tetragonal K2 Mn1 P1 (P4/nmm, No. 129)
functional: GGA-PBE
magnetic moment: 0.00 μB/atom

trigonal Li1 O6 Os1 W1 (P312, No. 149)
functional: r²SCAN
largest atomic moment: 1.06 μB
magnetisation: 0.00 T
lead of parallel spins over the best other order: -201 meV per magnetic atom

layered perovskite Na2Eu2Ti3O10
functional: GGA-PBEsol
PBEsol gap of the bands other than f, at the valence in the Hubbard-I limit: 2.0 eV

Er2Al3C4 (P63/mmc)
functional: r²SCAN
formation energy: -0.40 eV/atom

monoclinic Ag3 Se2 Tl1 (C2/m, No. 12)
functional: GGA-PBE
formation energy: -0.17 eV/atom
expt.: Ag3 Se2 Tl1 (phase not stated): formation enthalpy -113.5 kJ/mol, or -0.1961 eV/atom (298 K, EMF)

rhombohedral Co1 Ga1 Lu1 O4 (R3m, No. 160)
functional: r2SCAN+U
volume: 12.0 Å³/atom

Nb2SnC MAX phase
functional: r2SCAN+rVV10
volume: 15.8 Å³/atom

α-Hf(11-20) slab
functional: GGA-PBE
work function: 3.15 eV
expt.: Hf (P63/mmc): work function 3.53 eV (Richardson plot, bulk metal, thermionic emission)

FePd5H (Cm)
functional: r²SCAN
density: 10.84 g/cm³
energy above competing phases: 52 meV/atom
cohesive energy: 4.01 eV/atom
states at Fermi level: 0.44 per eV per atom

tetragonal As1 Be1 Ru4 Ta2 (P4/mmm, No. 123)
functional: r²SCAN
shear modulus: 46 GPa
Young's modulus: 130 GPa

monoclinic Mn2 N1 O1 (Cm, No. 8)
functional: r2SCAN+rVV10
volume: 11.6 Å³/atom

cubic Fe17 Ir6 Zr6 (Fm-3m, No. 225)
functional: r²SCAN
largest atomic moment: 3.01 μB
magnetisation: 1.23 T
size of the spin polarisation at Fermi level: 42 %
lead of parallel spins over the best other order: 85 meV per magnetic atom

tetragonal Ca1 Cl2 O8 (P-42m, No. 111)
functional: r²SCAN
volume: 13.9 Å³/atom
expt.: Ca1 Cl2 O8 (Pbca): volume 13.46 Å³/atom (295 K, diffraction)

Sc3Cu4Si4 (Immm)
functional: PBEsol, quasi-harmonic to first order
mean linear thermal expansion at 300 K by PBEsol: 10.9 10⁻⁶/K
mean linear thermal expansion from 300 to 1000 K by PBEsol: 11.9 10⁻⁶/K
mean Grüneisen parameter at 300 K by PBEsol: 1.66
thermal pressure coefficient at 300 K by PBEsol: 4.21 MPa/K

TaIrBe (Pnma)
functional: GGA-PBEsol
magnetic moment: 0.00 μB/atom

hexagonal Al1 O1 P1 Sr1 (P63mc, No. 186)
functional: G0W0 with spin-orbit coupling
computed band gap: 3.74 eV